ZrWO4 [P2/c]; CHGNet 0.3.0 (machine-learned potential); B0: 135 GPa
HfZrSi4N6 [P3m1]; PET-OMat-S (machine-learned potential); min. optical phonon freq. at Γ (imag. as negative): -157.1 1/cm
Cu2Sb-type AlMnGe [P4/nmm], -3% [001] uniaxial strain; PBE; DOS within ~0.2 eV of EF: 0.505 states/eV per atom; spin polarisation in the vicinity of the Fermi level: -54.04 %; max. atomic spin moment ms: 1.838 μB; vs experiment: unstrained AlMnGe (P4/nmm): ordered moment = 1.4 μB (powder, for Mn, neutron diffraction)
Ga3InP4 [R3m]; GFN1-xTB (tight binding); atomic volume: 23.1 Å3/atom
Co2Mo [Fd-3m], +0.75% [001] uniaxial strain; BLYP; magnetization M: 0.42 Bohr magnetons per atom
Ga4TeSe2S [P3m1], +0.5% uniaxial strain along [11-20]; PBE+D3(BJ); orientationally averaged effective hole mass (harmonic average): 0.262 mₑ; E(ε) − E(0): 0.126 meV atom⁻¹; σ_uniaxial (tensile > 0): 0.401 GPa
CoPt2NiSi4 [Pm]; MS2; DOS within ~0.2 eV of EF: 0.293 states/eV per atom
CuInTe2 [I-42d]; PBE+D4; atomic volume: 30.5 Å3/atom; vs experiment: volume = 29.33 Å³/atom (diffraction)
MnPS3 [C2/m], +3% isotropic strain within the (001) plane; rev-vdW-DF2; length of lattice vector a: 6.173 Å; unit-cell parameter b: 10.71 Å; unit cell dimension c: 6.637 Å; ρ: 2.895 g cm⁻³; nearest-neighbor distance averaged over all atoms: 2.169 Å; smallest first-neighbour distance of sulfur: 2.058 Å; vs experiment: MnPS3 (monoclinic layered, C2/m): a = 6.077, b = 10.55, c = 6.805 Å (powder XRD, on the paper's own axes)
Zr2HfCN2 [I4mm], +1.6% isotropic strain within the (001) plane; PBE; atomic volume: 12.6 Å3/atom
AlInZn2O5 [P63/mmc]; r²SCAN; formation energy: -2.14 eV atom⁻¹
anatase TiO2 [I41/amd], +0.8% isotropic strain within the (100) plane; r²SCAN; atomic volume: 11.6 Å3/atom; vs experiment: unstrained TiO2 (I41/amd): volume = 11.17 Å³/atom (diffraction)
Ruddlesden–Popper Ti3Ag2La2O10; LDA (remark: doubtful); orientationally averaged effective hole mass (harmonic average): 1.852 mₑ
AlInN2 [P3m1]; LDA; atomic volume: 12.5 Å3/atom
MnP2GeS6, two-dimensional structure, same cell size and shape as MnP2GeSe6; PBEsol; max. atomic spin moment ms: 4.157 μB
Al2YN3 [P-3m1]; PBE+D3(BJ); theoretical lowest direct bandgap: 1.480 eV
Pt3S2Se4 [C2/m], -0.8% isotropic strain within the (001) plane; PBE0; theoretical band-gap energy: 0.62 eV
RuWTa2 [P4/mmm], -1.5% [110] uniaxial strain; LDA; DOS within ~0.2 eV of EF: 0.440 states/eV per atom
Ti3Zr2N5 [C2/m], (001) biaxial strain, ε∥ = +1.5%, ε⊥ = 0; LDA; DOS within ~0.2 eV of EF: 0.401 states/eV per atom; E(ε) − E(0): 9.855 meV atom⁻¹; average in-plane stress (tensile positive): 9.908 GPa
Sn2ZnCdO6 [R3]; PBE; average high-frequency dielectric constant: 4.740; orientationally averaged refractive index in the long-wavelength limit: 2.177; min. optical phonon freq. at Γ (imag. as negative): 98.71 1/cm
SnAl2ZnO6 [P-3m1], -2% isotropic strain within the (0001) plane; PBE+D3(BJ); min. optical phonon freq. at Γ (imag. as negative): 41.38 1/cm
GeSe2 [Pa-3]; rev-vdW-DF2 (remark: doubtful); DOS within ~0.4 eV of EF: 0.195 states/eV per atom
Ru2N [P42/mnm]; PET-OMat-S (machine-learned potential); atomic volume: 11.7 Å3/atom
w-BAs; r²SCAN; formation energy: -0.10 eV atom⁻¹
Bi4In3Al [P-43m]; r²SCAN (remark: doubtful: it includes the strain energy of another functional's geometry); formation energy: -0.05 eV atom⁻¹
Hg3Zn5S8 [P3m1], +2% biaxial strain in the (0001) plane; PBE; length of lattice vector a: 4.057 Å; unit cell dimension c: 25.99 Å; ρ: 5.313 g cm⁻³; nearest-neighbor distance averaged over all atoms: 2.405 Å; smallest first-neighbour distance of mercury: 2.560 Å; distance from Hg to its farthest first-shell neighbor: 2.566 Å
TaP [I41md], -2.4% [100] uniaxial strain; LDA (remark: without LO-TO splitting); ω_max(Γ): 417 1/cm; vs experiment: unstrained TaP (non-centrosymmetric body-centred tetragonal (NbAs type), I41md): highest zone-centre phonon = 410.9 cm⁻¹ (single crystal, 300 K, polarized micro-Raman)
bct Sn [I4/mmm]; r²SCAN; length of lattice vector a: 3.963 Å; unit cell dimension c: 3.450 Å; ρ: 7.277 g cm⁻³; nearest-neighbor distance averaged over all atoms: 3.291 Å; smallest first-neighbour distance of tin: 3.291 Å; distance from Sn to its farthest first-shell neighbor: 3.450 Å; vs experiment: a = 3.182, c = 5.831 Å (diffraction); Sn (β (white), I41/amd): density = 7290 kg/m³ (293 K)
SnInPt [I-4m2]; PBEsol; DOS within ~0.4 eV of EF: 0.325 states/eV per atom; energy relative to the Pmmn ordering: -9.234 meV atom⁻¹
ReK2F4Cl2 [P4/mmm]; MACE-MPA-0 (machine-learned potential); atomic volume: 21.0 Å3/atom
SnGe2SiO8 [Pmmm]; PBE; length of lattice vector a: 2.937 Å; unit-cell parameter b: 6.413 Å; unit cell dimension c: 6.422 Å; ρ: 5.765 g cm⁻³; nearest-neighbor distance averaged over all atoms: 1.889 Å
AlCuNi [I4mm]; PBEsol; length of lattice vector a: 2.909 Å; unit cell dimension c: 8.274 Å; ρ: 7.076 g cm⁻³; nearest-neighbor distance averaged over all atoms: 2.452 Å; smallest first-neighbour distance of copper: 2.493 Å; distance from Cu to its farthest first-shell neighbor: 2.909 Å